Computed values

We ran DFT-PBEsol on Fe5Ge [Cmmm] (remark: doubtful: it relaxed to a cell whose proportions differ from the given one's by over 8%; without LO-TO splitting) and found that its highest Γ-point phonon frequency is 314 1/cm.

We ran DFT-PBEsol on AlB2N3 [Cmc21, No. 36] (pressure: 8 GPa) (remark: without LO-TO splitting) and found that its highest Γ-point phonon frequency is 1133 1/cm.

When NbAgCo4 [F-43m, No. 216] is calculated with DFT-r2SCAN (remark: doubtful; without LO-TO splitting), the highest Γ-point phonon frequency is 352 1/cm.

We ran DFT-r2SCAN on Ga3Al2BAs6 [P3m1, No. 156] (under biaxial strain of +0.8% in the (0001) plane) (remark: without LO-TO splitting) and found that its highest Γ-point phonon frequency is 635 1/cm.

When Hg4Zn3Se2Te5 [R3m, No. 160] (under biaxial strain of +1.6% in the (11-20) plane) is calculated with DFT-PBEsol (remark: without LO-TO splitting), the highest Γ-point phonon frequency is 205 1/cm.

Experimentally, RbKPdC2 (alloy, P-3m1) has a highest zone-centre phonon of 1842 cm⁻¹ (Raman). When RbKPdC2 [P3m1, No. 156] is calculated with DFT (LDA) (remark: without LO-TO splitting), the highest Γ-point phonon frequency is 1861 1/cm.

Experiment gives unstrained HfS2 (1T, P-3m1) a highest zone-centre phonon of 337.4 cm⁻¹ (single crystal, 300 K, Raman scattering). When CdI2-type hafnium disulphide (under biaxial strain of +0.5% in the (0001) plane) is calculated with PET-OMat-S+D3(BJ) (machine-learned potential) (remark: without LO-TO splitting), the highest Γ-point phonon frequency is 333 1/cm.

When HfAuCu4 [F-43m, No. 216] (under biaxial strain of -1% in the (001) plane) is calculated with DFT-HSE06 (remark: without LO-TO splitting), the highest Γ-point phonon frequency is 333 1/cm.

We ran rVV10 on HfTiS4 [C2/c, No. 15] (at the lattice parameters of HfZrS4) (remark: without LO-TO splitting) and found that its highest Γ-point phonon frequency is 312 1/cm.

When Ga2Si2O7 [C2/m, No. 12] is calculated with DFT-PBEsol (remark: without LO-TO splitting), the highest Γ-point phonon frequency is 1192 1/cm.

When In2Al2NP3 [Pmm2] is calculated with DFT-PBEsol (remark: without LO-TO splitting), the highest Γ-point phonon frequency is 644 1/cm.

When chalcopyrite lithium indium ditelluride is calculated with DFT-PBEsol (remark: without LO-TO splitting), the highest Γ-point phonon frequency is 329 1/cm.

When CrAu2 [P63/mmc, No. 194] is calculated with DFT-PBEsol (remark: not the ground state; without LO-TO splitting), the highest Γ-point phonon frequency is 236 1/cm.

We ran PET-MAD-S 1.6 (machine-learned potential) on SrCuZn2Ga [Imm2, No. 44] (remark: without LO-TO splitting) and found that its highest Γ-point phonon frequency is 194 1/cm.

We ran DFT-PBEsol on SrCdBiF [P4/nmm, No. 129] (-1% [110] uniaxial strain) (remark: without LO-TO splitting) and found that its highest Γ-point phonon frequency is 222 1/cm.

When Au2ZnGeTe4 [I-4, No. 82] is calculated with DFT-r2SCAN (remark: without LO-TO splitting), the highest Γ-point phonon frequency is 208 1/cm.